DFT results

| Crystal | Symmetry | Method | Remark | Volume [Å³ per atom] | experimental value |
|---|---|---|---|---|---|
| MnPd5 | C2/m | PET-OMat-S (machine-learned potential) | not the ground state | 15.1 | - |
| CrP | C2/c | DFT (r2SCAN) | - | 11.7 | CrP (Pnma): volume = 12.47 Å³/atom (diffraction) |
| Ga₂Cu₃Sc | P6₃/mmc, hexagonal | MACE-MPA-0 (machine-learned potential) | - | 14.8 | - |
| scheelite-type ReNaO₄ | - | DFT (r2SCAN) | - | 13.7 | - |
| K₃OBr | P4/mbm, tetragonal | SevenNet-0 (machine-learned potential) | - | 29.5 | - |
| Zn₂SSe | Pmc2₁, orthorhombic | DFT (PBEsol) | - | 20.8 | - |
| B2 MnNi | - | DFT (PBEsol) | - | 11.8 | volume = 13.23 Å³/atom (diffraction) |
| In2AlP2Sb | Cm | DFT (r2SCAN) | - | 26.7 | - |
| Ag₂Ca₃ | P4/mbm, tetragonal | DFT (r2SCAN) | - | 28.8 | - |
| AuNiMn₆Ta₄ | P3̄m1, trigonal | DFT (PBEsol) | - | 13.2 | - |
| D03 WTa3 | Fm-3m | optB88-vdW | - | 17.5 | - |
| RhIr₃CaSr | R3m, rhombohedral | OFR2 | - | 18.1 | - |
| Ga₃Na₂KTe₆ | C2/m, monoclinic | DFT (PBEsol) | - | 28.1 | - |
| PtBaTe | Cmcm, orthorhombic | r²SCAN+rVV10 | - | 28.6 | - |
| Li₄TeSeO₈ | P222₁, orthorhombic | MACE-MPA-0+D3(BJ) (machine-learned potential) | - | 10.4 | - |
| InSiCN | P3m1 | DFT (PBEsol) | - | 12.5 | - |